{"formula": "GeTiO4", "sg": "P312", "case": "+0.5% isotropic strain within the (0001) plane", "xc": "rigid-ion Morse (force field)", "remark": "doubtful", "V/N [Å³ per atom]": 22.1}
{"formula": "NbTiCa2Se6", "sg": "P-3m1", "xc": "PET-OMAD-S (machine-learned potential)", "V/N [Å³ per atom]": 23.6}
{"formula": "Al2Ga2N3P", "sg": "Cm", "case": "uniaxial strain ∥ [010]: +2.4%", "xc": "PBE", "V/N [Å³ per atom]": 13.6}
{"formula": "ScGe2SbS5", "sg": "P3m1", "xc": "vdW-DF", "V/N [Å³ per atom]": 23.7}
{"formula": "GeSc2Se2Te2", "sg": "I-4m2", "case": "+1.6% isotropic strain within the (001) plane", "xc": "r2SCAN", "V/N [Å³ per atom]": 27.4}
{"formula": "Ga3InAs2Sb2", "sg": "R3m", "xc": "LDA", "V/N [Å³ per atom]": 26.4}
{"formula": "Nb3TaCN3", "sg": "Pmm2", "case": "uniaxial strain ∥ [001]: -1%", "xc": "PBE", "V/N [Å³ per atom]": 11.0}
{"formula": "L12 FeNi3", "case": "-1% isotropic strain within the (001) plane", "xc": "MACE-MPA-0 (machine-learned potential)", "V/N [Å³ per atom]": 11.1, "measured": "unstrained FeNi3 (Pm-3m): volume = 11.14 Å³/atom (diffraction)"}
{"formula": "rock salt NaBr", "xc": "PBE", "V/N [Å³ per atom]": 27.4, "measured": "volume = 26.64 Å³/atom (diffraction)"}
{"formula": "ZnHgTe2", "sg": "R3m", "xc": "LDA+U", "V/N [Å³ per atom]": 30.2}
{"formula": "AlLu2ScO6", "sg": "P-6m2", "xc": "PBE", "V/N [Å³ per atom]": 12.5}
{"formula": "Sn3Ti2S5Se5", "sg": "P3m1", "case": "+3% isotropic strain within the (0001) plane", "xc": "PBE+D3(BJ)", "V/N [Å³ per atom]": 23.2}